Crystal & Space group & observed & Theory & Remark & Result \\
\hline
cubic hafnium dioxide & - & HfO2 (phase not stated): electronic permittivity = 4 (refractive index squared), refractive index = 2.122 (at 589 nm) & GGA-PBEsol & - & mean electronic relative permittivity 5.317; long-wavelength refractive index (mean over directions) 2.306; birefringence (extraordinary less ordinary index) 0.000 \\
Sc3Ga2N5 & C2/m & - & GGA-PBE & - & mean electronic relative permittivity 9.711 \\
SrCaTi$_2$O$_6$ & I$\bar{4}$2m, no. 121 & - & GGA-PBE & - & mean electronic relative permittivity 6.341 \\
bismuthyl bromide & Pnma, no. 62 & BiOBr (layered BiOBr, P4/nmm): refractive index = 2.2 (nanostructure, at 1550 nm, in the basal plane, spectral ellipsometry) & GGA-PBEsol & - & mean electronic relative permittivity 6.742; long-wavelength refractive index (mean over directions) 2.596 \\
K$_3$NaTeSeO$_8$ & P3m1, no. 156 & - & GGA-PBEsol & - & mean electronic relative permittivity 2.667; long-wavelength refractive index (mean over directions) 1.633; birefringence (extraordinary less ordinary index) 0.021 \\
zinc silicon nitride & P3m1, no. 156 & - & GGA-PBEsol & doubtful & mean electronic relative permittivity 5.976 \\
In$_2$GaAl$_3$P$_6$ & Cm, no. 8 & - & GGA-PBEsol & - & mean electronic relative permittivity 9.520; long-wavelength refractive index (mean over directions) 3.086 \\
germanium(IV) nitride & I$\bar{4}$3d, no. 220 & - & r2SCAN+D3(BJ) & - & mean electronic relative permittivity 5.347 \\
ScInF6 & #148 & - & r²SCAN & - & mean electronic relative permittivity 2.171; long-wavelength refractive index (mean over directions) 1.474; birefringence (extraordinary less ordinary index) 0.011 \\
Hf$_3$Se$_5$S & P31m, no. 157 & - & PBE+D3(BJ) & doubtful & mean electronic relative permittivity 11.96; long-wavelength refractive index (mean over directions) 3.459 \\
CsRb$_3$Pt$_2$Cl$_{12}$ & P$\bar{4}$m2, no. 115 & - & GGA-PBE & - & mean electronic relative permittivity 3.001; long-wavelength refractive index (mean over directions) 1.732 \\
lithia & Fm$\bar{3}$m, no. 225 & electronic permittivity = 2.68 (infrared reflectivity), refractive index = 1.644 (cubic, at 589 nm, 298 K) & GGA-PBEsol & - & mean electronic relative permittivity 2.956; long-wavelength refractive index (mean over directions) 1.719; birefringence (extraordinary less ordinary index) 0.000 \\